Calculated properties

* Mo2Zr2CN3 (space group Cmmm): r²SCAN formation enthalpy -0.90 eV per atom
* MnNiP4 (space group P2/m): SevenNet-l3i5 (machine-learned potential) V/N 13.3 Å^3/atom
* Zn2Pb2STe3 (space group Pm): OFR2 (remark: doubtful: it includes the strain energy of another functional's geometry) formation enthalpy -0.43 eV per atom
* Zn3PbTe4 (space group R3m): PBEsol average electron effective mass 0.46 m0
* Zn3InAu2 (space group P-4m2): MACE-MPA-0 (machine-learned potential) elastic constant C44 3.84 GPa, νH 0.468
* RuLaAsO (space group P4/nmm): PET-OMat-S (machine-learned potential) V/N 18.4 Å^3/atom
* Al5P3As2 (space group R3m): evGW@r²SCAN calculated band gap 2.08 eV
* scheelite-type barium tungstate, -3% (001) biaxial strain: evGW0@r²SCAN calculated smallest direct gap 7.331 eV
* TeO2 (space group C2): PBEsol (remark: doubtful: it relaxed to a cell whose proportions differ from the given one's by over 8%) calculated band gap 2.78 eV; vs experimental value: TeO2 (P43212): band gap = 3.69 eV (powder, 295 K, diffuse reflectance)
* Al3RuMo2 (space group P6_3/mmc), in the Nb2RuAl3 lattice: PBEsol+DMFT calculated band gap 0.00 eV
* Pb3SiGe4 (space group Amm2): N12 density of states within about 0.2 eV of the Fermi energy 0.208 states/eV per atom
* Ga3P2Sb (space group I-4m2): r²SCAN lowest Γ-point phonon frequency excluding acoustic modes (imaginary reported as negative) 70.75 cm⁻¹, lattice thermal conductivity at 300 K, averaged over x, y and z 28.09 W/m·K, in-plane (⊥ c) lattice thermal conductivity at 300 K 32.00 W/m·K, directionally averaged lattice thermal conductivity at 300 K without isotope scattering 29.23 W/m·K
* B2 AlMo: r²SCAN formation enthalpy 0.11 eV per atom
* AlBN2 (space group Pc), +1.5% [001] uniaxial strain, lateral dimensions fixed: G0W0+BSE RI at 589 nm (incl. excitons) 2.235
* molybdenum trifluoride (MoF3) (space group R-3c): BLYP (remark: not the ground state) magnetic moment per atom 0.75 Bohr magnetons per atom
* TiAs2O6F2 (space group P-3): rVV10 V/N 14.3 Å^3/atom
* chromium tetraboride (CrB4) (space group Immm): r²SCAN+rVV10 density of states within about 0.2 eV of the Fermi energy 0.097 states/eV per atom
* Pb3STe2 (space group C2/m): r²SCAN+rVV10 calculated band gap 0.86 eV
* InGaAl4P2Bi4 (space group Cm): HSE06 calculated band gap 0.30 eV
* CdI2-type nickel ditelluride: LDA lowest Γ-point phonon frequency excluding acoustic modes (imaginary reported as negative) 89.98 cm⁻¹
* Fr2CuAgS3O (space group Cm): r²SCAN (remark: doubtful) reciprocal of the direction-averaged inverse hole effective mass 2.320 m0
* AlGa2N2As (space group Imm2): r²SCAN formation enthalpy -0.53 eV per atom
* SrAuAs (space group P-6m2): r²SCAN lowest Γ-point phonon frequency excluding acoustic modes (imaginary reported as negative) 41.58 cm⁻¹
* hexagonal close-packed magnesium, -3.6% [11-20] uniaxial strain, lateral dimensions fixed: CHGNet 0.3.0 (machine-learned potential) strain energy 4.566 meV per atom, uniaxial normal stress (compression negative) -1.811 GPa
* Al2GeSe (space group I-42d), +3% (001) biaxial strain: PBEsol V/N 24.3 Å^3/atom
* Zn2HgMgTe4 (space group P3m1), -2% (0001) biaxial strain: TASK calculated band gap 1.54 eV
* Sn2PbS2I2 (space group C2/m): r²SCAN formation enthalpy -0.63 eV per atom
* SrMg2H6 (space group P4/mmm), at 4 GPa: DD-r²SCANH calculated band gap 4.96 eV
* SnHfS4 (space group P3m1), +1.5% (0001) biaxial strain: HSE06+D3(BJ) calculated smallest direct gap 2.708 eV
* Fe7Ga (space group Fm-3m): r²SCAN magnetic moment per atom 2.36 Bohr magnetons per atom
* MgNbAl4 (space group F-43m): HSE06 density of states within about 0.2 eV of the Fermi energy 0.540 states/eV per atom
* BiMgAu (space group C2/m), in the AgMgBi lattice: AM05 density of states within about 0.2 eV of the Fermi energy 0.313 states/eV per atom